Computed values

| Formula | Symmetry | Method | Remark | ε(0) | lab value |
|---|---|---|---|---|---|
| rock-salt CaSe | - | PBE | - | 12.6 | static permittivity = 7.8 |
| rock-salt MgS | Fm-3m, #225 | r2SCAN0 | - | 14.2 | static permittivity = 11 (rock salt) |
| rutile-type MnF2 | - | HSEsol | - | 7.4 | - |
| hexagonal perovskite Ba5Ta4O15 | - | BLYP | - | 85.0 | static permittivity = 30 (ceramic, at microwave frequencies) |
| scheelite-type LiGdF4 | - | revPBE+D3 | - | 9.0 | - |
| B4 C1 | Cm, #8 | PBEsol | - | 8.4 | B4 C1 (rhombohedral, R-3m): static permittivity = 10 |
| magnesite (MgCO3) | R-3c | r2SCANh | - | 6.4 | static permittivity = 8.1 (291 K, at 200 kHz) |
| γ-CuI | F-43m, #216 | PBE+D3 | - | 7.6 | static permittivity = 6.5 (experimental value quoted from Hanson et al.) |
| monoclinic Al2Mo3O12 | - | PBE+U | - | 7.0 | - |
| Li2SO4·H2O | P21, #4 | r2SCAN0 | - | 5.1 | static permittivity = 5.6 (298 K, epsilon11 component) |
| chalcopyrite-type ZnSiP2 | - | PBE | - | 12.4 | static permittivity = 11.2 |
| Al1 Be1 H1 O5 Si1 | P21/c, #14 | r2SCAN | - | 6.5 | static permittivity = 6.64 (a mean over directions, by parallel-plate capacitance, on a single crystal) |
| Ba1 Nd2 O5 Zn1 | I4/mcm, #140 | r2SCAN+rVV10 | - | 22.5 | static permittivity = 22.6 (ceramic, microwave frequency) |
| B2 Ba1 Cu1 O5 | C2, #5 | revPBE+D3 | - | 9.2 | static permittivity = 7.3 (ceramic, microwave frequency) |
| 2H-SnS2 | P-3m1 | HSE06 | - | 11.0 | static permittivity = 6.2 (along c) |
| Ba3MgNb2O9 | P-3m1 | RPBE | - | 100.0 | static permittivity = 32 (perovskite, ceramic, 2 mol% Mn added, at 9.9 GHz) |
| hübnerite (MnWO4) | - | r2SCAN+U, with HSE06's ε∞ | - | 15.1 | static permittivity = 19.3 (298 K, eps11 component, 5-500 kHz) |
| hardystonite (Ca2ZnSi2O7) | - | revPBE | - | 14.1 | static permittivity = 11 (polycrystal, microwave measurement) |
| triclinic ZnMoO4 | - | RPBE | it relaxed far from the starting structure | 10.1 | static permittivity = 8.67 (ceramic, microwave frequency) |
| orthoferrite TbFeO3 | - | r2SCAN, with HSE06's ε∞ | - | 28.2 | static permittivity = 21.7 (orthorhombic perovskite, single crystal, along c, 300 K, infrared reflectivity fit) |
| Li1 Mg1 O4 V1 | Cmcm, #63 | PBE0 | - | 9.2 | static permittivity = 9.1 (microwave dielectric measurement) |
| zinc-blende AlAs | F-43m, #216 | HSE06 | - | 10.1 | static permittivity = 9.7 |
| rock-salt SrSe | Fm-3m, #225 | r2SCAN | - | 10.5 | static permittivity = 8.5 |
| alpha-CsCl | - | revPBE | - | 16.2 | static permittivity = 7.2 |
| cubic ScF3 | - | BLYP | - | 8.4 | - |
| trirutile-type NiTa2O6 | - | HSEsol | - | 27.2 | static permittivity = 25 (ceramic, microwave frequency) |
| clinopyroxene CaFeSi2O6 | - | PBE0 | - | 9.2 | static permittivity = 8.99 (hedenbergite, diopside type) |
| Ba1 Ga2 Ge2 O8 | P21/c, #14 | RPBE | - | 8.6 | static permittivity = 7 (P21/a, ceramic, at ~13 GHz, 98% dense) |
| seligmannite (PbCuAsS3) | - | PBE0 | - | 16.6 | static permittivity = 40 (seligmannite, 295 K, at 2 GHz) |
| Ca3Al2Si3O12 | Ia-3d | PBE | - | 9.7 | static permittivity = 8.53 (grossular, 298 K) |
| tremolite Ca2Mg5Si8O22(OH)2 | - | r2SCAN+rVV10 | - | 6.5 | static permittivity = 7.6 (tremolite) |
| zinc-blende InP | F-43m | B3LYP | - | 13.1 | static permittivity = 12.1 (300 K) |